DFT results

Compound  Symmetry  System  Functional  Remark  Result  expt.
InPd  Pm-3m, cubic  +2.25% uniaxial deformation along [111], cell otherwise fixed  LDA+SOC  without LO-TO splitting  top optical phonon 148 cm-1  -
AlPt2  Fm-3m, cubic  lattice fixed to that of Au2Al  r2SCAN meta-GGA  -  density of states within about 0.2 eV of the Fermi level 0.314 states/eV per atom; mean Fermi velocity 9.685 10⁵ m/s  -
AsGa4In3P6  R3m, rhombohedral  -  PET-OMat-S (machine-learned potential)  -  bulk modulus 65 GPa  -
SnZr3  P63/mmc, hexagonal  -  r2SCAN meta-GGA  -  volume 22 Å³/atom  SnZr3 (Pm-3n): volume = 22.31 Å³/atom (diffraction)
Heusler Co2MnSn  -  +3% uniaxial deformation along [110], cell otherwise fixed  r2SCAN meta-GGA  -  density of states within about 0.2 eV of the Fermi level 0.522 states/eV per atom; mean Fermi velocity 4.289 10⁵ m/s; spin polarisation near the Fermi level -1.41 %; largest spin moment on one atom 3.520 μB; energy relative to the unstrained cell 10.72 meV/atom; uniaxial stress, positive in tension 8.390 GPa  unstrained Co2MnSn (L2_1, Fm-3m): ordered moment = 3.6 μB (for Mn)
Hg2Zn3S5  R3m  +1% uniaxial strain along [11-20]  SevenNet-l3i5 (machine-learned potential)  -  lowest optical phonon at the zone centre (negative if imaginary) 24.36 cm⁻¹  -
Al2CdIn2O8Zn  Cm, monoclinic  -  optPBE-vdW  -  energy of formation -2.1 eV/atom  -
Co3Ni  Pm-3m, cubic  P = 1.5 GPa  DFT (PBEsol)  -  net moment 1.4 μB/atom  -